First-principles data

GaIr₂Ti [I4/mmm] (-3% [001] uniaxial strain, lateral dimensions fixed) was studied in r2SCAN meta-GGA, where its DOS within ~0.2 eV of EF equals 0.230 states/eV per atom, its mean magnitude of the group velocity on the Fermi surface equals 7.428 10⁵ m/s, its strain energy per atom equals 15.95 meV atom⁻¹ and its applied uniaxial stress (σ > 0 for tension) equals -12.40 GPa.
Within PET-OMat-S+D3(BJ) (machine-learned potential), CdAuKS₂ [P2/c] (ε_[100] = -0.5%, uniaxial) is found to have a strain energy per atom of 0.045 meV atom⁻¹ and an applied uniaxial stress (σ > 0 for tension) of -0.115 GPa.
BiIn₂Ni₆Sb [P-6m2] was studied in MACE-MPA-0 (machine-learned potential), where its atomic volume equals 16.3 Å³/atom.
Within MACE-MPA-0 (machine-learned potential), SnTi₂ [P6₃/mmc] is found to have an incompressibility of 138 GPa.
Within r2SCAN meta-GGA, SnWO5 [C2] (+3% uniaxial strain along [010]) is found to have a unit-cell edge length a of 12.66 Å, a b of 4.990 Å, a length of lattice vector c of 5.492 Å, a volumetric mass density of 7.510 g/cc, a mean nearest-neighbour distance of 1.905 Å and a distance from tungsten to the closest atom in its first coordination shell of 1.776 Å.
Within r2SCAN meta-GGA, SnHgCa₂ [Fm-3m] is found to have a unit-cell edge length a of 7.651 Å, a volumetric mass density of 5.925 g/cc and a mean nearest-neighbour distance of 3.313 Å.
FeWNb₆ [Amm2] (using the V₆WFe cell parameters) was studied in HSE06 hybrid DFT, where its DOS within ~0.2 eV of EF equals 0.464 states/eV per atom.
Within HSE06 hybrid DFT, Zr₄PSe₅ [C2/m] ((001)-plane biaxial strain: +1.6%) is found to have a theoretical electronic band gap of 0.00 eV.
Within SevenNet-0 (machine-learned potential), AlZn₇Eu₂ [P-4m2] is found to have a formation energy from the elements of -0.30 eV per atom.
NiPt₂Ru₃ [C2/m] was studied in r2SCAN meta-GGA, where its atomic volume equals 13.7 Å³/atom.
AgPd₂Cr [P4/mmm] was studied in r2SCAN meta-GGA, where its lowest zone-centre optic mode frequency (negative when imaginary) equals 123.1 cm-1.
Within r2SCAN+D3(BJ), C₁₄H₁₀N₄O₄ [P-1] is found to have an atomic volume of 10.1 Å³/atom. When it is measured, the volume is 10.53 Å³/atom (298 K, diffraction).
Ga₃InPSb₃ [Amm2] was studied in rSCAN (remark: doubtful: the gap is so narrow that the bands may be inverted), where its electron band mass equals 0.03 m_0.
Within GGA-PBEsol, TlRb₂PO₄ [Imm2] is found to have a lowest zone-centre optic mode frequency (negative when imaginary) of 25.93 cm-1, a strong optical absorption onset E_onset at 10 μm⁻¹ of 3.977 eV, a reflectance (589 nm) of 10.14 %, a real refractive index (589 nm) of 1.934, an optical constant k at λ = 589 nm of 0.000 and a real refractive index (193 nm) of 1.374.
SnNiMn [F-43m] was studied in PET-OMat-S (machine-learned potential), where its polycrystalline P-wave velocity equals 4.265 km/s, its shear sound speed (polycrystalline) equals 2.085 km/s and its θD from elastic constants equals 271.1 K.
Within HSE06 hybrid DFT, Cd3Mg3TeS3Se2 [Cm] is found to have a theoretical lowest direct band-gap energy E_dir of 2.125 eV.
Al₆NiIr₃Co₂ [Pm] was studied in OFR2, where its theoretical electronic band gap equals 0.00 eV.
Within rev-vdW-DF2, MoNbTaS₆ [Cm] is found to have an atomic volume of 19.2 Å³/atom.
Within MACE-MPA-0 (machine-learned potential), PdCo₂Fe₂Ni₂ [Cm] (R3m-type order, 0% pairs of dissimilar atoms) is found to have a relative energy taking the Pm atomic ordering with 46% unlike-species pairs as zero of 3.542 meV atom⁻¹.
Hf₃Pb₂CaO₉ [Cmmm] (1.5 GPa) was studied in GW (G0W0@PBE), where its theoretical electronic band gap equals 3.45 eV.
Co4NiPt3 [Cm] was studied in GGA-PBEsol, where its mean distance between the nickel site and the 13 closest atoms equals 2.648 Å.
Within PET-OMat-S (machine-learned potential), GaIn₂Sc₂N₅ [R3m] (10 GPa) is found to have an atomic volume of 11.2 Å³/atom.
Within HISS, InAlGa₄N₆ [Cmmm] (+1.6% [001] uniaxial strain, lateral dimensions fixed) is found to have a theoretical lowest direct band-gap energy E_dir of 3.432 eV, a strain energy per atom of 2.824 meV atom⁻¹ and an applied uniaxial stress (σ > 0 for tension) of 5.697 GPa.
Within DD-RSH-CAM, Zn₄Mg₄S₇Se [P3m1] ((10-10)-plane biaxial strain: +1.5%) is found to have a theoretical electronic band gap of 3.57 eV.
Cu2PbSe2Te [Imm2] was studied in GGA-PBEsol, where its formation energy from the elements equals -0.13 eV per atom.
Within PET-OMat-S (machine-learned potential), AgCo₂Nb [Fm-3m] is found to have a formation energy from the elements of 0.16 eV per atom.
Within GGA-PBEsol, AlRhRu [Cmcm] is found to have a formation energy from the elements of -0.22 eV per atom.
Within DFT-LDA, wurtzite GeC [P6₃mc] ((0001)-plane biaxial strain: -2.25%) is found to have an atomic volume of 11.2 Å³/atom.
Ti₅Co₆Nb [Cmmm] was studied in PET-OMat-S (machine-learned potential), where its formation energy from the elements equals -0.33 eV per atom.
Within HSEsol, Sc3In2N5 [Immm] (-1.5% biaxial strain in the (100) plane) is found to have a theoretical electronic band gap of 1.99 eV.
Within PET-MAD-S 1.6 (machine-learned potential), TiZnBr₆ [R-3] is found to have an incompressibility of 28 GPa.
Within r2SCAN+SOC, AgCuCd4 [C2/m] is found to have a DOS within ~0.2 eV of EF of 0.206 states/eV per atom.